Simulation summary

With optB88-vdW, we obtain for a two-dimensional crystal of CdSe (remark: doubtful) an E_vac − E_CBM of 5.0 eV.

Calculations on tetragonal scheelite NaO₄I (at 3 GPa) with DFT (PBE) yield a relative volume change of -8.657 %.

With DFT (PBE), we obtain for In₄Ga₃BN₈ in Pm a computed electronic band gap of 0.4 eV.

Calculations on ordered SnTe₀.₅Se₀.₅ in Pmc2₁ with hybrid DFT (HSE06) yield a computed electronic band gap of 0.8 eV.

With DFT (PBEsol), we obtain for ScAlTe₂H₂ in Pmm2 (at 4 GPa) a density of states N(E) averaged over approximately EF ± 0.2 eV of 0.196 states/eV per atom.

Calculations on AlBNP in Amm2 with rVV10 yield a volume per atom of 16 Å3/atom.

With DFT (PBE), we obtain for Ga₂AlAsSb₂ in Imm2 ((001) biaxial strain, ε = -1%) a strain energy of 1.654 meV per atom and an average in-plane normal stress (+ tensile, − compressive) of -0.895 GPa.

With DFT (PBE), we obtain for AuScAg₂ in Fm3̄m a lowest zone-center optical phonon frequency (negative if imaginary) of 102.0 cm^-1.

Calculations on AuCu3-type YIn₃ with DFT (PBE) (remark: without LO-TO splitting) yield a top zone-centre optical mode of 155 cm^-1.

With DFT (PBEsol), we obtain for LaMnPS in P4/nmm (at 4 GPa) a relative volume change of -3.245 %.

Calculations on YAlO3 in Imma (-0.75% uniaxial strain along [001]) with DFT (PBEsol) yield a computed lowest direct band-gap energy E_dir of 4.396 eV.

Calculations on Mo3Co in Cmmm with SevenNet-l3i5 (machine-learned potential) yield a volume per atom of 15 Å3/atom.

Experimentally, TiSi2 (Fddd) has a volume of 14.14 Å³/atom (diffraction). With DFT (r2SCAN), we obtain for TiSi₂ in Immm a volume per atom of 14 Å3/atom.

With MACE-MPA-0 (machine-learned potential), we obtain for NbWTaSi₆ in Fmm2 a volume per atom of 14 Å3/atom.

With DFT-LDA, we obtain for a two-dimensional crystal of SnBiInTe₄ (in-plane εxx = εyy = +1.5%) a computed electronic band gap of 0.3 eV.

With DFT (PBEsol), we obtain for layered hexagonal ScN a lowest zone-center optical phonon frequency (negative if imaginary) of 244.5 cm^-1.